DFT (PBEsol) run on rock-salt stannous selenide (space group Fm-3m, cubic), uniaxially strained by +1.5% along [001] (remark: without LO-TO splitting) finished: highest Γ-point phonon frequency = 37 cm^-1
DFT (PBE) run on cubic Ni2CoFe (space group F-43m, cubic), under 9 GPa finished: atomic volume = 11 Å^3/atom
DFT (r2SCAN) run on monoclinic Ge2SiC (space group Cm, monoclinic) finished: a-axis length = 14.90 Å, b = 3.153 Å, lattice constant c = 6.080 Å, ρ = 4.399 g/cm³, mean nearest-neighbour (NN) spacing = 2.026 Å, β (conventional cell) = 101.5 degrees
DFT (PBEsol) run on Tl4AsF (space group R-3m) (remark: doubtful) finished: electronic density of states near the Fermi level (within about 0.2 eV) = 0.369 states/eV per atom
DFT (r2SCAN) run on Cr2Bi (space group I4/mmm) (remark: doubtful) finished: electronic density of states near the Fermi level (within about 0.2 eV) = 1.090 states/eV per atom, avg. Fermi velocity vF = 3.367 10⁵ m/s
DFT (r2SCAN) run on Sc2O2Te (space group I4/mmm) finished: ρ = 5.076 g/cm³, mean nearest-neighbour (NN) spacing = 2.339 Å, a-axis length = 3.721 Å, lattice constant c = 11.79 Å, mean distance d_avg of the 4 nearest atoms from the Sc site = 2.102 Å
SevenNet-0+D3(BJ) (machine-learned potential) run on yttrium trichloride, two-dimensional crystal (remark: without LO-TO splitting) finished: highest Γ-point phonon frequency = 243 cm^-1
GLLB-SC run on θ-aluminum(III) oxide finished: calculated E_gap = 7.8 eV [measured: band gap 7.4 eV (θ)]
PBE+rVV10L run on cubic copper (space group Fd-3m, cubic) finished: electronic density of states near the Fermi level (within about 0.2 eV) = 0.328 states/eV per atom
MACE-MPA-0 (machine-learned potential) run on cubic Pd2CoFe (space group Fm-3m, cubic) finished: ΔEf = 0.1 eV/atom
GFN1-xTB (tight binding) run on PtSSe, two-dimensional crystal, in-plane strain: +2.4%, biaxial finished: strain energy = 9.991 meV/atom, mean in-plane stress (σxx + σyy)/2 (negative in compression) = 1.669 N/m
rVV10 run on bct Sn (space group I4/mmm) finished: θD from elastic constants = 128.0 K [measured: Sn (phase not stated): Debye temperature 199 K (limit as T approaches 0 K)]
DFT (PBEsol) run on Nb3S4Se2, two-dimensional crystal finished: ΔEf = -1.0 eV/atom
PW91 run on half-Heusler SnCuMg finished: atomic volume = 20 Å^3/atom [measured: volume 20.09 Å³/atom (diffraction)]
DFT (PBE) run on tetragonal Ir2GdKS6 (space group P4/mmm, tetragonal) finished: ρ = 6.271 g/cm³, mean nearest-neighbour (NN) spacing = 2.518 Å, a-axis length = 4.595 Å, lattice constant c = 9.695 Å, average distance from the Ir site to its first coordination shell = 2.236 Å
DFT (PBE) run on tetragonal W2CaSrO8 (space group I-4, tetragonal), under 15 GPa finished: atomic volume = 12 Å^3/atom
DFT (PBEsol) run on trigonal SnGe2S3 (space group P3m1, trigonal) (remark: without LO-TO splitting) finished: highest Γ-point phonon frequency = 255 cm^-1
DFT (LDA) run on rhombohedral TiPbS3 (space group R3m, rhombohedral), uniaxially strained by +3% along [11-20], zero transverse strain finished: strain energy = 6.097 meV/atom, tension-positive uniaxial stress = 2.993 GPa
revPBE run on tetragonal TaSbO5 (space group I4mm, tetragonal) finished: calculated E_gap = 1.9 eV
PBE+D3+SOC run on AgCu5I6 (space group Pm) finished: average electron effective mass = 0.16 m_e
DFT (LDA) run on cubic RhFe3N (space group Pm-3m, cubic), under biaxial strain of -0.8% in the (111) plane finished: electronic density of states near the Fermi level (within about 0.2 eV) = 1.281 states/eV per atom, spin polarization near EF = -4.83 %, largest single-site spin moment (m_max) = 1.781 Bohr magnetons, strain energy = 1.812 meV/atom, half-trace of the in-plane stress tensor (compression negative) = -3.076 GPa
PBE+D3(BJ) run on trigonal WSnS2Se2 (space group P3m1, trigonal) finished: electronic density of states near the Fermi level (within about 0.4 eV) = 0.289 states/eV per atom
DFT (PBE) run on monoclinic Sn2NiCu3Ag2 (space group Pm, monoclinic), uniaxially strained by -1.5% along [010] finished: a-axis length = 5.684 Å, b = 4.374 Å, lattice constant c = 5.833 Å, ρ = 9.101 g/cm³, mean nearest-neighbour (NN) spacing = 2.684 Å, smallest first-neighbour distance of nickel = 2.671 Å
rigid-ion Morse (force field) run on pyrite-type SnO2 (space group Pa-3) finished: atomic volume = 11 Å^3/atom [measured: SnO2 (P42/mnm): volume 11.92 Å³/atom (diffraction)]
DFT (PBEsol) run on Zn3CSe (space group P3m1) finished: atomic volume = 15 Å^3/atom
PBE+D3 run on fcc calcium metal (remark: doubtful: the average over energy may be far from the value at the Fermi level itself, and can even change the other way) finished: electronic density of states near the Fermi level (within about 0.2 eV) = 1.286 states/eV per atom
DFT (PBE) run on orthorhombic SnTiS4 (space group Imma, orthorhombic), under biaxial strain of -3% in the (001) plane finished: maximum first-shell Sn–neighbour separation r_max = 2.657 Å, ε⊥ (normal to the (001) plane) = 2.624 %
HSE06@PBE run on CsRbSn2Br6 (space group P4/mmm) finished: calculated Eg^dir = 0.950 eV
rSCAN run on La2FeAlO6 (space group R-3) (remark: doubtful: the run may have ended in a false, metastable or unconverged electronic or spin state) finished: electronic density of states near the Fermi level (within about 0.2 eV) = 0.769 states/eV per atom, spin polarization near EF = -44.16 %, largest single-site spin moment (m_max) = 2.267 Bohr magnetons
DFT (PBE) run on rhombohedral PdCoRu2Si8 (space group R3m, rhombohedral) finished: electronic density of states near the Fermi level (within about 0.4 eV) = 0.374 states/eV per atom
DFT (LDA) run on Sn2ZrSe6, two-dimensional crystal finished: ionisation energy = 6.0 eV
MS2 run on hexagonal WMoN2 (space group P-6, hexagonal) finished: electronic density of states near the Fermi level (within about 0.4 eV) = 0.786 states/eV per atom